First-principles data

rhombohedral KScSe2 (space group R-3m) was studied in r2SCAN+D3(BJ)-ATM, where its static dielectric constant ε_0 equals 13.2.
monoclinic SrCa4CdSe6 (space group C2/m) ((010)-plane biaxial strain: -3.6%, cell clamped out of plane) was studied in PBEsol, where its static dielectric constant ε_0 equals 13.8.
tetragonal Cs2MgH4 (space group I4/mmm) ((100) in-plane biaxial strain of -1.2%) was studied in r2SCAN, where its static dielectric constant ε_0 equals 9.2.
monoclinic Li2SiSe3 (space group Cc) (constrained to the Li2SiS3 lattice) was studied in r2SCAN, where its static dielectric constant ε_0 equals 6.8.
Within r2SCAN+D3(BJ)-ATM, BiSF (space group P63mc) is found to have a static dielectric constant ε_0 of 31.9.
rhombohedral Ba2LaSbO6 (space group R-3) was studied in r2SCAN, where its static dielectric constant ε_0 equals 22.5. Experiment gives it a static permittivity of 15.8 (polycrystal, resonant modes of a filled microwave cavity).
monoclinic YCuSnSe2S (space group Cc) was studied in r2SCAN, where its static dielectric constant ε_0 equals 20.7.
MgH4O2Br2 (space group C2/m) was studied in r2SCAN, where its static dielectric constant ε_0 equals 5.0.
Within r2SCAN, tetragonal K2CdSnS4 (space group I-4) (pressurized to 0.5 GPa) is found to have a static dielectric constant ε_0 of 10.7.
Ag3NbS2TeSe (space group Cm) (+1% biaxial strain in the (001) plane) was studied in r2SCAN, where its static dielectric constant ε_0 equals 5.8.
Within r2SCAN, TiO2(B) (shear strain of +2.25% between the [001] and [010] directions) is found to have a static dielectric constant ε_0 of 29.9. In experiments on unstrained TiO2 (phase not stated), the static permittivity is 85 (at 1 MHz).
rhombohedral MgIn2SnO6 (space group R3) (uniaxially strained by +0.5% along [1-100]) was studied in r2SCAN, where its static dielectric constant ε_0 equals 11.2.
cubic Ca4H5F3 (space group P-43m) was studied in LDA, where its static dielectric constant ε_0 equals 8.5.
Sr2AlTaO6 (space group C2/m) was studied in PBEsol, where its static dielectric constant ε_0 equals 24.3. Experiment gives Sr(Al0.5Ta0.5)O3 (alloy, cubic perovskite, Fm-3m) a static permittivity of 12 (approximate).
Within PBEsol, rhombohedral BaB2HfO6 (space group R-3) is found to have a static dielectric constant ε_0 of 14.0.
LaLuY2O6 (space group Pm) (+0.5% uniaxial strain along [100]) was studied in PBEsol, where its static dielectric constant ε_0 equals 20.9.